SnSb2Te4 (space group R-3m), +2.4% biaxial strain in the (0001) plane | BEEF-vdW (remark: without LO-TO splitting) | highest zone-center phonon: 147 cm-1 [observed: unstrained SnSb2Te4 (R-3m): highest zone-centre phonon = 160.9 cm⁻¹ (Raman scattering)]
CdAu2I4 (space group #121) | GGA-PBEsol (remark: without LO-TO splitting) | highest zone-center phonon: 144 cm-1
La2BaSe3 (space group #164), [11-20], [0001] shear strain component = +3.6% | GGA-PBEsol (remark: without LO-TO splitting) | highest zone-center phonon: 194 cm-1
NbCaBa2O6 (space group #12), uniaxially strained by -4.5% along [100] | r2SCAN meta-GGA (remark: without LO-TO splitting) | highest zone-center phonon: 764 cm-1
Ba2KSbO (space group #123) | MACE-MPA-0+D3(BJ) (machine-learned potential) (remark: without LO-TO splitting) | highest zone-center phonon: 270 cm-1
NiCoAu10 (space group #139) | r2SCAN meta-GGA (remark: not the ground state; without LO-TO splitting) | highest zone-center phonon: 213 cm-1
Mg2Zn5O7 (space group R3m) | r2SCAN meta-GGA (remark: without LO-TO splitting) | highest zone-center phonon: 656 cm-1
Al2Mg2CaSe6 (space group #1) | GGA-PBEsol (remark: without LO-TO splitting) | highest zone-center phonon: 376 cm-1
TaAlO4 (space group #65) | GGA-PBEsol (remark: without LO-TO splitting) | highest zone-center phonon: 841 cm-1
Na3Rb2CsP2 (space group #166), with the lattice vectors of CsRb2Na3As2 | r2SCAN meta-GGA (remark: without LO-TO splitting) | highest zone-center phonon: 290 cm-1
SiGe5 (space group #186) | r2SCAN meta-GGA (remark: without LO-TO splitting) | highest zone-center phonon: 396 cm-1
Ga2MgSe4 (space group #166) | HSE06+D3 (remark: without LO-TO splitting) | highest zone-center phonon: 334 cm-1
Al4CuAg3 (space group #123) | GGA-PBEsol (remark: without LO-TO splitting) | highest zone-center phonon: 290 cm-1
ZrHfCa2SbP3 (space group #6), under biaxial strain of +1% in the (001) plane | GGA-PBEsol (remark: without LO-TO splitting) | highest zone-center phonon: 313 cm-1
AgNb2C (space group #166) | r2SCAN meta-GGA (remark: without LO-TO splitting) | highest zone-center phonon: 642 cm-1
CuAsS (space group #164), under biaxial strain of -1.6% in the (10-10) plane | GGA-PBEsol (remark: without LO-TO splitting) | highest zone-center phonon: 364 cm-1
Ni4PdCo (space group #65), +2.25% biaxial strain parallel to (001), zero out-of-plane strain | EAM (force field) (remark: without LO-TO splitting) | highest zone-center phonon: 268 cm-1
D03 AlFe3, under biaxial strain of +3.6% in the (111) plane | MEAM (force field) (remark: without LO-TO splitting) | highest zone-center phonon: 356 cm-1
BiBaO2I (space group #107), [100], [001] shear strain component = +2.25% | r2SCAN meta-GGA (remark: without LO-TO splitting) | highest zone-center phonon: 400 cm-1
CdBePo2 (space group #31) | GGA-PBEsol (remark: without LO-TO splitting) | highest zone-center phonon: 442 cm-1
GaRhRuZr (space group #216), [110], [001] shear strain component = +2.25% | GGA-PBEsol (remark: without LO-TO splitting) | highest zone-center phonon: 219 cm-1
B2Al4P5As (space group #156) | PET-OMAD-S (machine-learned potential) (remark: without LO-TO splitting) | highest zone-center phonon: 699 cm-1
Ga5InSe5S (space group #8) | rVV10 (remark: without LO-TO splitting) | highest zone-center phonon: 302 cm-1
In2AgCuSe2Te2 (space group #1), [010], [100] shear strain component = +1.5% | r2SCAN meta-GGA (remark: without LO-TO splitting) | highest zone-center phonon: 199 cm-1
Al2La4O (space group #139) | SevenNet-0 (machine-learned potential) (remark: without LO-TO splitting) | highest zone-center phonon: 205 cm-1
MoNi6Zn (space group P4/mmm) | MACE-MPA-0 (machine-learned potential) (remark: without LO-TO splitting) | highest zone-center phonon: 245 cm-1
SnCdK2S3Se (space group #8) | PET-MAD-S 1.6 (machine-learned potential) (remark: without LO-TO splitting) | highest zone-center phonon: 341 cm-1
VTa2C2Si (space group #107) | MACE-MPA-0 (machine-learned potential) (remark: without LO-TO splitting) | highest zone-center phonon: 566 cm-1
Au2RbCs3P2 (space group #6) | SevenNet-l3i5 (machine-learned potential) (remark: without LO-TO splitting) | highest zone-center phonon: 290 cm-1
omega-Zr (space group #191) | GGA-PBEsol (remark: without LO-TO splitting) | highest zone-center phonon: 148 cm-1
Mo2Pd5Ir (space group Amm2), +1.12% shear strain between [100] and [001] | r2SCAN meta-GGA (remark: without LO-TO splitting) | highest zone-center phonon: 231 cm-1
BiZnO2I (space group #107) | HSE06 hybrid DFT (remark: without LO-TO splitting) | highest zone-center phonon: 498 cm-1